rubidium magnesium bromide Rb2MgBr4 (I4/mmm, no. 139) / HSE06 / computed least direct gap 5.29 eV / computed band gap with spin-orbit coupling 4.95 eV
bismuth oxide Bi2O5 (C2/c, no. 15) / HSE06 / computed least direct gap 0.41 eV / computed band gap with spin-orbit coupling 0.40 eV
MgSiO3 (Pbca, no. 61) / HSE06 / computed least direct gap 6.77 eV; vs experiment: band gap = 8.8 eV (enstatite, 300 K, normal-incidence specular reflectance)
lutetium hafnium oxide Lu2HfO5 (Cmc21, no. 36) / PBE0 / computed least direct gap 6.65 eV / density 8.47 g/cm³
Bi2Ge4Se7 (Cm, no. 8) / HSE06 / computed least direct gap 0.81 eV
MgBeSiS4 (I-4) / HSE06 / computed least direct gap 4.31 eV
siliceous ferrierite (SiO2) (Immm, no. 71) / HSE06 / computed least direct gap 7.48 eV; vs experiment: SiO2 (P42/mnm): optical gap = 8.75 eV (single crystal, 290 K, optical absorption threshold)
InBa11Sb2As7 (Iba2, no. 45) / HSE06 / computed least direct gap 1.39 eV